First-principles data

As measured, undoped Sr2SnO4 (Cmce) has an optical gap of 4.6 eV (roughly, at an unstated temperature, by optical absorption). At the r2SCAN level, vanadium on the Sn site in Sr2SnO4 in P42/ncm (1 in 4) shows a calculated largest Eg near the Fermi energy of 1.537 eV and a calculated occupied-unoccupied gap of 0.800 eV. According to r²SCANh, LiH3NI in P21 has a calculated largest Eg near the Fermi energy of 5.321 eV and a calculated occupied-unoccupied gap of 5.321 eV. According to HSE06, Ca2MgAsSb in Cmc21 has a calculated largest Eg near the Fermi energy of 1.659 eV and a calculated occupied-unoccupied gap of 1.659 eV. At the HSE06 level, Ca substituting for Y in YF3 in P-3c1 (1 in 6) shows a calculated largest Eg near the Fermi energy of 8.448 eV, a calculated occupied-unoccupied gap of 1.237 eV, a total spin magnetic moment of the cell of 1 μB and a maximum spin magnetic moment on a single atom of 0.514 μB. According to r2SCAN, Au(Zn) in ilmenite-type ZnGeO3 in R-3 (1 in 8) has a calculated largest Eg near the Fermi energy of 0.993 eV and a calculated occupied-unoccupied gap of 0.000 eV. At the RS-DDH level, neutral v(Ge) in In2GeSiO7 in Cm (44-atom cell) shows a calculated largest Eg near the Fermi energy of 4.101 eV, a calculated occupied-unoccupied gap of 4.101 eV, a total spin magnetic moment of the cell of 4 μB and a maximum spin magnetic moment on a single atom of 0.933 μB. At the HSE06 level, W(Te) (6-fold site) in Te4O9 in R-3 (1 in 8) shows a calculated largest Eg near the Fermi energy of 3.477 eV and a calculated occupied-unoccupied gap of 3.477 eV. According to MS-PBEl, neutral H(i) in KTlCl2 in R-3m (28-atom cell) has a calculated largest Eg near the Fermi energy of 2.230 eV and a calculated occupied-unoccupied gap of 2.230 eV. At the PBEsol level, neutral v(Cd) in ordered Mg0.25Cd0.25Zn0.5O in I-42m (32-atom cell) (remark: doubtful: the cell, or its vacuum, may be too small for this result) shows a calculated largest Eg near the Fermi energy of 0.834 eV and a calculated occupied-unoccupied gap of 0.000 eV. According to PBEsol, substitutional K on the Rb site (16-fold site) in Au2ORb4 in No. 2 (substitution level 1/20) has a calculated largest Eg near the Fermi energy of 0.591 eV and a calculated occupied-unoccupied gap of 0.591 eV. According to PBEsol+U, Au(Cu) in GeCu2O4 in C2/c (1 in 8) has a calculated largest Eg near the Fermi energy of 0.878 eV and a calculated occupied-unoccupied gap of 0.000 eV. According to PBEsol, neutral v(Lu) (site 1 of 2) in Lu2ScAlO6 in R3 (40-atom cell) has a calculated largest Eg near the Fermi energy of 4.203 eV and a calculated occupied-unoccupied gap of 0.000 eV. According to DD-PBE0, neutral v(Sn) (site 2 of 3) in HfSn3S4Se4 in P3m1 (36-atom cell) has a calculated largest Eg near the Fermi energy of 1.220 eV and a calculated occupied-unoccupied gap of 1.220 eV. According to PBEsol, neutral Tl(i) in BaTlO6I in P312 (27-atom cell) (remark: doubtful) has a calculated largest Eg near the Fermi energy of 0.613 eV. At the DD-r²SCANH level, Cd(Fe) in La2FeAlO6 in C2/m (1 in 4) (remark: not the ground state) shows a calculated largest Eg near the Fermi energy of 1.933 eV, a calculated occupied-unoccupied gap of 1.933 eV, a total spin magnetic moment of the cell of 14 μB and a maximum spin magnetic moment on a single atom of 4.162 μB. Experimentally, GeS0.25Se0.75 (alloy, Pnma) has a band gap of 1.27 eV (nanostructure, diffuse reflectance). According to PBE0, Ga(Ge) (site 3 of 4) in ordered GeS0.25Se0.75 in Pm (6.25% Ga) (remark: doubtful: a hybrid seldom loses a moment, so this one has probably kept a false state from its start) has a calculated largest Eg near the Fermi energy of 0.999 eV, a calculated occupied-unoccupied gap of 0.000 eV, a total spin magnetic moment of the cell of 0.000 μB and a maximum spin magnetic moment on a single atom of 0.000 μB.